1. ZnCN2 (R-3m), +2% uniaxial strain along [1-100], other dimensions held: HSE calculated VBM–CBM gap 3.33 eV [observed: unstrained ZnCN2 (I-42d): band gap = 4.32 eV (indirect gap)]
2. GeC (germanium carbide) (P3m1), at p = 4 GPa: HSE calculated VBM–CBM gap 2.75 eV
3. Al4As4SZn (R3m), (0001) biaxial strain, ε = -2.4%: GW (G₀W₀@r²SCAN) calculated VBM–CBM gap 1.98 eV
4. CoNi6PtSi8 (Pm), (001) biaxial strain, ε = -3%: r²SCAN calculated VBM–CBM gap 0.00 eV
5. HfNaNbO6Sr (F-43m): PBE0@PBE calculated VBM–CBM gap 5.11 eV
6. Al6As5Sb (Pm): CAM-B3LYP calculated VBM–CBM gap 4.35 eV
7. Al3Pu (R-3m): GGA-PBEsol (remark: not the ground state) calculated VBM–CBM gap 0.00 eV
8. BaIn (P-1): HSE calculated VBM–CBM gap 0.00 eV
9. FeSi-type RuSi (P213), -0.75% biaxial strain in the (111) plane: GGA-PBEsol calculated VBM–CBM gap 0.22 eV [observed: unstrained RuSi (P213): band gap = 0.26 eV (electrical transport)]
10. ordered Hg0.4Cd0.6S0.8Te0.2 (R3m): HSE calculated VBM–CBM gap 0.00 eV
11. AgCo2Ru4 (Imm2): r²SCAN calculated VBM–CBM gap 0.00 eV
12. Li3MgO (Pm-3m): HSE calculated VBM–CBM gap 0.00 eV